Benchmark for tetragonal RbO2 (I4/mmm)

Volume: calculated: r2SCAN 20.16 Å³/atom; PBE 20.66 Å³/atom | expt.: 21.23 Å³/atom (diffraction)